Sr3Pb4Cu2S8 [P-1] by HSE06 hybrid DFT => calculated smallest valence-to-conduction band separation at the same k-point 1.78 eV
Sb3O4F7 [P21/m] by HSE06 hybrid DFT => calculated smallest valence-to-conduction band separation at the same k-point 3.92 eV, bandgap calculated with spin–orbit coupling (SOC) 3.76 eV
BeCa₂F₄O₄S [Amm2] by HSE06 hybrid DFT => calculated smallest valence-to-conduction band separation at the same k-point 8.92 eV
InAsO4 [P2/c] by r2SCAN+rVV10 => calculated smallest valence-to-conduction band separation at the same k-point 2.13 eV
X2-Y2SiO5 [C2/c] by HSE06 hybrid DFT => calculated smallest valence-to-conduction band separation at the same k-point 6.51 eV; vs expt.: optical gap 6.69 eV (8 K)
In₂Se₅ [Cc] by HSE06 hybrid DFT => calculated smallest valence-to-conduction band separation at the same k-point 1.97 eV
BiCa₃Cu₃P₂ [Cmcm], spin-unpolarized by r2SCANh => calculated smallest valence-to-conduction band separation at the same k-point 1.19 eV, ρ 5.22 g/cm³
O₇Ra₂Ta₂ [Cmcm] by r2SCAN+rVV10 => calculated smallest valence-to-conduction band separation at the same k-point 3.32 eV
OTeTh [P4/nmm] by r2SCAN+rVV10 => calculated smallest valence-to-conduction band separation at the same k-point 0.59 eV; vs expt.: optical gap 1.45 eV (at an unstated temperature, by optical absorption, on a single crystal)
Bi₂S₂Te [R3̄m] by HSE06+D3 => calculated smallest valence-to-conduction band separation at the same k-point 1.87 eV, bandgap calculated with spin–orbit coupling (SOC) 0.65 eV, ρ 6.77 g/cm³, energy above the convex hull of competing phases 134 meV per atom
Bi₂GeO₅ [Cmc2₁] by HSE06 hybrid DFT => calculated smallest valence-to-conduction band separation at the same k-point 3.86 eV, bandgap calculated with spin–orbit coupling (SOC) 3.48 eV; vs expt.: Bi2GeO5 (orthorhombic, Cmc21): optical gap 3.35 eV (powder, nanostructure, from absorption edge near 370 nm, nanosheet microflowers, UV-vis diffuse reflectance)
O₂Th [P6₃/mmc] by HSE06+D3 => calculated smallest valence-to-conduction band separation at the same k-point 1.01 eV, bandgap calculated with spin–orbit coupling (SOC) 1.05 eV, ρ 10.30 g/cm³, energy above the convex hull of competing phases 773 meV per atom; vs expt.: O2Th (Fm-3m): band gap 5.75 eV, density 9.86 g/cm³ (298 K); O2Th (fluorite (cubic), Fm-3m): band gap 5.4 eV (single crystal, spectroscopic ellipsometry)
CsO₂Pm [P6₃/mmc] by HSE06 hybrid DFT (remark: 4f levels left out) => calculated smallest valence-to-conduction band separation at the same k-point 4.34 eV, bandgap calculated with spin–orbit coupling (SOC) 4.22 eV
HgO₇Zn₆ [P2₁] by HSE06 hybrid DFT => calculated smallest valence-to-conduction band separation at the same k-point 1.72 eV, ρ 6.63 g/cm³, energy above the convex hull of competing phases 35 meV per atom
CdCu₂S₄Si [I4̄2m] by HSE06 hybrid DFT => calculated smallest valence-to-conduction band separation at the same k-point 2.37 eV, bandgap calculated with spin–orbit coupling (SOC) 2.35 eV; vs expt.: CdCu2S4Si (Pmn21): band gap 2.52 eV (powder, UV/Vis/NIR diffuse reflectance); CdCu2S4Si (orthorhombic, Pmn21): band gap 2.45 eV
Ga₃O₆Tl [Pna2₁] by HSE06 hybrid DFT => calculated smallest valence-to-conduction band separation at the same k-point 2.69 eV, bandgap calculated with spin–orbit coupling (SOC) 2.70 eV